Formula & Space group & System & Functional & Remark & Result & measured \\
\hline
ordered Hf$_{1.5}$Ti$_{0.5}$N & Amm2 & - & PET-OMAD-S (machine-learned potential) & - & cell volume per atom 14.3 Å³ per atom & - \\
Zr$_{4}$N$_{2}$O$_{5}$ & I4cm & (110) plane strained biaxially by +2%, remaining dimensions unchanged & r²SCAN+rVV10 & - & strain energy 15.09 meV per atom; mean in-plane stress (negative in compression) 9.698 GPa & - \\
RbAgCdS$_{2}$ & P2/c & - & DFT (PBEsol) & - & heat of formation -0.66 eV per atom & - \\
Re$_{2}$WS$_{4}$Te$_{2}$ & P3m1 & - & r²SCAN-L & doubtful: it includes the strain energy of another functional's geometry & heat of formation -0.22 eV per atom & - \\
Ba$_{2}$GaTaO$_{6}$ & Fm$\bar{3}$m & - & PET-MAD-S 1.6 (machine-learned potential) & - & aggregate compressional wave velocity V$_{P}$ 6.112 km/s; isotropic aggregate V$_{S}$ 3.511 km/s; θ$_{D}$ from the mean sound velocity 492.3 K & - \\
Be$_{2}$CuInTe$_{4}$ & I$\bar{4}$2m & - & hybrid DFT (HSE06) & - & heat of formation -0.43 eV per atom & - \\
W3Co4Ag & P3m1 & - & DFT (PBEsol) & - & mass density 13.91 g/cm^3; mean NN distance 2.510 angstrom; lattice parameter a 2.690 angstrom; lattice constant c 17.05 angstrom; average distance from the W site to its 12 nearest neighbors 2.718 angstrom & - \\
Hf$_{2}$TiIrO$_{8}$ & C2/m & (001) biaxial strain, ε = -4.5% & DFT (PBEsol) & - & net magnetic moment μ 0.08 μ_B/atom & - \\
PbGe$_{7}$SeTe$_{7}$ & Cm & under uniaxial strain of -4.5% in the [100] direction & DFT (PBEsol) & - & cell volume per atom 26.5 Å³ per atom & - \\
cubic potassium niobium oxide & - & under uniaxial strain of -0.5% in the [001] direction & DFT (r2SCAN) & doubtful: two programs disagree under PBEsol & optical extinction coefficient at a wavelength of 193 nm 0.269 & - \\
kesterite CZGS & - & under uniaxial strain of -3% in the [110] direction & DFT (PBEsol) & - & lowest photon energy hν with α ≥ 10 μm⁻¹ 1.486 eV; power reflection coefficient at 589 nm 27.75 %; refractive index at a wavelength of 589 nm 2.881; optical extinction coefficient at a wavelength of 589 nm 0.942; refractive index at a wavelength of 193 nm 2.500; optical extinction coefficient at a wavelength of 193 nm 2.141 & unstrained Cu2ZnGeS4 (I-4): refractive index 2.65 (at 886 nm, variable-angle spectroscopic ellipsometry) \\
LuAsSb & P4/nmm & - & SevenNet-0 (machine-learned potential) & - & heat of formation -0.73 eV per atom & - \\
HfMn$_{4}$Zn & F$\bar{4}$3m & - & PET-OMat-S (machine-learned potential) & - & aggregate compressional wave velocity V$_{P}$ 4.627 km/s; isotropic aggregate V$_{S}$ 2.193 km/s; θ$_{D}$ from the mean sound velocity 311.4 K & - \\
TaMnNiRh & I-4m2 & +0.75% uniaxial strain along [001] & DFT (PBEsol) & - & near-Fermi-level density of states (DOS, window half-width ≈ 0.4 eV) 0.839 states/eV per atom; largest local magnetic moment (spin contribution) 2.369 μ_B; strain energy 0.525 meV per atom; uniaxial stress σ (positive in tension) 1.898 GPa & - \\
Ti$_{2}$NiCd$_{5}$ & I4/mmm & - & r²SCAN+rVV10 & - & near-Fermi-level density of states (DOS, window half-width ≈ 0.2 eV) 0.727 states/eV per atom & - \\
In$_{4}$AlN$_{3}$P$_{2}$ & Cm & - & hybrid DFT (HSE06) & - & cell volume per atom 17.6 Å³ per atom & - \\
Nb$_{4}$MnCrB$_{4}$ & P4/m & - & hybrid DFT (HSE06) & - & calculated band gap 0.00 eV & - \\
delta-dinickel silicide & - & under uniaxial strain of +2% in the [010] direction & DFT (PBEsol) & - & cell volume per atom 10.7 Å³ per atom & unstrained Ni2Si (Pnma): volume 10.87 Å³/atom (diffraction) \\
GaAl4N5 & Imm2 & on the lattice of InAl4N5 & DFT (PBEsol) & - & calculated band gap 2.90 eV & - \\
MoMnIrGe & F$\bar{4}$3m & - & DFT (LDA) & - & cell volume per atom 13.5 Å³ per atom & - \\
Y$_{2}$Au$_{3}$Si & Pmm2 & (100) plane strained biaxially by +1.5%, remaining dimensions unchanged & DFT (PBEsol) & doubtful & strain energy 9.267 meV per atom & - \\
ordered GeS$_{1.5}$Se$_{0.5}$ & - & two-dimensional crystal & r²SCAN-L & - & hole effective mass m$_{h}$* harmonically averaged over directions 0.291 m_0 & - \\
CBrAs & R3m & (0001) biaxial strain, ε = -0.5% & rVV10 & - & cell volume per atom 28.2 Å³ per atom & - \\
2H delafossite YCuO$_{2}$ & - & (10$\bar{1}$0) biaxial strain, ε = +1.2% & MVS & - & conduction-band effective mass 0.74 m_0 & - \\